Computed values

According to HSE06, Cs<sub>2</sub>CrF<sub>5</sub> (P4/mmm, tetragonal) (in the Cs<sub>2</sub>MoF<sub>5</sub> lattice) has a largest atomic spin magnetic moment of 2.859 Bohr magnetons.

In experiments on unstrained VAu4 (I4/m), the ordered moment is 1 μB (for V, pulsed-field magnetization). At the HSE06 level, VAu<sub>4</sub> (C2/m, monoclinic) (shear strain of +1.2% between the [010] and [100] directions) (remark: doubtful: the result may have an error that comes from the set-up or the analysis) shows a largest atomic spin magnetic moment of 2.562 Bohr magnetons.

At the LDA+U level, C4H12Br4FeP (F-43m) shows a largest atomic spin magnetic moment of 4.020 Bohr magnetons.

According to r2SCAN, CrNi<sub>3</sub>Al<sub>2</sub> (Cmmm, orthorhombic) (parallel spin alignment) has a largest atomic spin magnetic moment of 3.241 Bohr magnetons.

According to PBEsol, AcFeO<sub>6</sub>I (P312, trigonal) has a largest atomic spin magnetic moment of 0.000 Bohr magnetons.

At the HSE06 level, Rb<sub>2</sub>CoF<sub>6</sub> (Fm-3m, cubic) (uniaxial ε_[001] = -3.6%, ε<sub>⊥</sub> = 0) shows a largest atomic spin magnetic moment of 1.004 Bohr magnetons.

According to PBEsol, BaCo<sub>2</sub>Cl<sub>6</sub> (P-31m, trigonal) has a largest atomic spin magnetic moment of 2.397 Bohr magnetons.

In the lab, unstrained Fe (γ (fcc), Fm-3m) shows an ordered moment of 0.7 μB (for Fe, approximate, metastable γ-Fe at low temperature). According to r2SCAN, elemental iron (Fm-3m, cubic) (uniaxial ε_[111] = +1.5%, ε<sub>⊥</sub> = 0) (remark: doubtful) has a largest atomic spin magnetic moment of 2.952 Bohr magnetons, an energy relative to the unstrained structure of 2.290 meV per atom and an applied uniaxial stress (σ > 0 for tension) of 3.937 GPa.

According to r²SCAN+D3(BJ), iron(IV) fluoride (I-42m, tetragonal) has a largest atomic spin magnetic moment of 3.089 Bohr magnetons.

Experimentally, La2NiO4 (P42/ncm) has an ordered moment of 1.7 μB (for Ni, roughly). According to PBEsol+U, La<sub>2</sub>NiO<sub>4</sub> (I4/mmm, tetragonal) has a largest atomic spin magnetic moment of 1.689 Bohr magnetons.

At the HSE06 level, Ba<sub>3</sub>NiO<sub>4</sub> (R-3c, rhombohedral) (biaxially strained by +1% in the (0001) plane, cell otherwise fixed) shows a largest atomic spin magnetic moment of 1.481 Bohr magnetons.

According to PBEsol+SOC, UCu<sub>2</sub>P<sub>2</sub>O<sub>10</sub> (C2/m, monoclinic) ((010) biaxial strain, ε = +2%) has a largest atomic spin magnetic moment of 0.600 Bohr magnetons and a magnitude of the largest atomic orbital magnetic moment of 0.051 Bohr magnetons.